{"compound": "ordered Ba₀.₅Ca₀.₅CuP", "space_group": "P-3m1, No. 164", "method": "r2SCAN", "volume [Å3/atom]": 20.7}
{"compound": "3R-WS2", "space_group": "R3m", "observed": "WS2 (P63/mmc): thermal conductivity = 53 W/(m K) (bilayer), thermal conductivity = 124 W/(m K) (in the basal plane, 295 K)", "method": "rVV10", "frequency of the lowest Γ-point optical mode (negative values denote imaginary frequencies) [cm^-1]": 280.4, "lattice thermal conductivity (κxx + κyy + κzz)/3 at 300 K [W/mK]": 103.5, "lattice thermal conductivity perpendicular to the c axis at 300 K [W/mK]": 153.6, "isotopically pure lattice thermal conductivity κ_pure at 300 K, averaged over x, y and z [W/mK]": 138.3}
{"compound": "ScInSe₂", "space_group": "P6₃/mmc, No. 194", "system": "(0001) plane strained biaxially by +2%, remaining dimensions unchanged", "method": "HSE06", "remark": "without LO-TO splitting", "maximum zone-center phonon frequency (no LO-TO splitting) [cm^-1]": 288}
{"compound": "wurtzite zinc sulfide", "system": "[0001], [1-100] shear strain component = +2.25%", "observed": "unstrained ZnS (phase not stated): electronic permittivity = 5.1 (square of refractive index); unstrained ZnS (β, F-43m): refractive index = 2.36 (single crystal, at 600 nm)", "method": "r2SCAN", "frequency of the lowest Γ-point optical mode (negative values denote imaginary frequencies) [cm^-1]": 71.90, "mean clamped-ion dielectric constant": 5.383, "n_avg (long-wavelength limit, mean over directions)": 2.320}
{"compound": "Lu₄Ir₂AgAuC₂", "space_group": "I4/mmm, No. 139", "system": "[100], [001] shear strain component = +1.12%", "method": "vdW-DF-C09", "calculated energy band gap [eV]": 0.00}
{"compound": "Sn₈PbGe", "space_group": "P4/m, No. 83", "method": "r2SCAN", "remark": "doubtful: the cell and its end members may not have kept one structure", "energy relative to the composition-weighted average of Sn₄Pb and Sn₄Ge in their I4/m forms [meV atom⁻¹]": 5.950}
{"compound": "scandium trialuminide", "space_group": "R-3m, No. 166", "observed": "ScAl3 (L12 ordered cubic, Pm-3m): bulk modulus = 91.5 GPa (298 K)", "method": "r2SCAN", "bulk elastic modulus [GPa]": 95}
{"compound": "AgIn₃As₂S₂", "space_group": "P-4m2, No. 115", "method": "HSE06", "calculated minimum direct energy gap [eV]": 0.666}
{"compound": "HfZrMoGa", "space_group": "P4mm, No. 99", "method": "SevenNet-0 (machine-learned potential)", "frequency of the lowest Γ-point optical mode (negative values denote imaginary frequencies) [cm^-1]": 102.0}
{"compound": "ordered Hf₁.₅Zr₀.₂₅Ti₀.₂₅Pd", "space_group": "I4mm, No. 107", "method": "vdW-DF-cx", "remark": "doubtful: it includes the strain energy of another functional's geometry", "energy relative to the composition-weighted average of Hf₃TiPd₂ and Hf₃ZrPd₂ in their P4mm forms [meV atom⁻¹]": 6.409}
{"compound": "Si₃Se₄", "space_group": "C2/m, No. 12", "method": "HSE06", "calculated energy band gap [eV]": 0.00}
{"compound": "PtZrSe3Te", "space_group": "P3m1", "system": "on the lattice of HfZrSe3Te", "method": "vdW-DF3-opt2", "density of states N(E) averaged over approximately EF ± 0.2 eV [states/eV per atom]": 0.166}
{"compound": "Ti₃C₂N", "space_group": "I4/mmm, No. 139", "method": "PBEsol", "bulk elastic modulus [GPa]": 279}
{"compound": "ordered Mg₀.₁₂₅Cd₀.₈₇₅S", "space_group": "P3m1, No. 156", "method": "PBEsol", "stiffness matrix element C13 [GPa]": 44.68, "stiffness matrix element C33 [GPa]": 93.57, "stiffness matrix element C44 [GPa]": 15.11, "VRH Poisson's ratio": 0.370, "longitudinal wave velocity of the polycrystalline aggregate [km s⁻¹]": 4.296, "transverse wave speed cT in a polycrystalline solid [km s⁻¹]": 1.952}
{"compound": "Sr2NaLaIr", "space_group": "P4/mmm", "method": "PET-MAD-S 1.6 (machine-learned potential)", "stiffness matrix element C44 [GPa]": 13.97, "VRH Poisson's ratio": 0.294, "longitudinal wave velocity of the polycrystalline aggregate [km s⁻¹]": 3.404, "transverse wave speed cT in a polycrystalline solid [km s⁻¹]": 1.838, "elastic Debye temperature θD [K]": 179.4}
{"compound": "Ba₄C₃F", "space_group": "Pm-3m, No. 221", "system": "keeping the Ba₄O₃F lattice", "method": "HISS", "density of states N(E) averaged over approximately EF ± 0.2 eV [states/eV per atom]": 0.881}